First-principles data

r²SCAN predicts that C8 Hf15 N8 Zr1 (P1) has a bulk modulus B of 263 GPa.

In the lab, Hf2SnC (P63/mmc) shows a bulk modulus of 169 GPa (211 MAX phase, hexagonal, powder, 300 K, high-pressure energy-dispersive XRD in DAC). PBEsol predicts that Hf$_{2}$SnC MAX phase has a bulk modulus B of 149 GPa.

r²SCAN gives Ni4 Pd1 Zr1 (F-43m) a bulk modulus B of 201 GPa.

r²SCAN predicts that C1 Er4 Pb2 (I4/mmm) has a bulk modulus B of 73 GPa.

r²SCAN predicts that As2 Cu4 K1 (R-3m) has a bulk modulus B of 61 GPa.

r²SCAN gives Al1 O3 Sn1 (P-31m) a bulk modulus B of 117 GPa.

r²SCAN gives Ca1 Cu6 Ge2 (P4/mmm) a bulk modulus B of 105 GPa.

PBEsol predicts that Ga5 Ni1 (I4/mcm) has a bulk modulus B of 91 GPa.

r2SCAN+U gives α-Sr$_{2}$Cu(BO$_{3}$)$_{2}$ a bulk modulus B of 86 GPa.

r²SCAN predicts that K1 O6 U2 (Fm-3m) has a bulk modulus B of 131 GPa.

r²SCAN predicts that Ca1 Pd2 Sc1 (Fm-3m) has a bulk modulus B of 88 GPa.

r2SCAN+U predicts that Cr1 Cu1 O6 Sb1 (P4$_{2}$nm) has a bulk modulus B of 216 GPa.

r²SCAN gives Ba1 O3 Si1 (R-3m) a bulk modulus B of 149 GPa.

r²SCAN predicts that Cd2 Cu1 Ga1 Se4 (Pmn2$_{1}$) has a bulk modulus B of 58 GPa.

r2SCAN+rVV10 gives ZnAl2Te4 (I-4) a bulk modulus B of 37 GPa.

r2SCAN+rVV10 predicts that I2 La2 Tl1 (R-3m) has a bulk modulus B of 22 GPa.